Computed values

| formula | symmetry | expt. | method | result |
|---|---|---|---|---|
| ScTaNO | P-6m2 | - | DFT-PBEsol | ΔEf -1.97 eV/atom |
| Sc3C2F | P-3m1 | - | DFT-HSE06 | computed energy band gap 1.20 eV |
| HgZnSe2 | P3m1 | - | DFT-HSE06 | computed energy band gap 0.84 eV |
| CsCl-type nickel monoaluminide | - | volume = 11.96 Å³/atom (diffraction) | WC | volume per atom 11.7 Å³ per atom |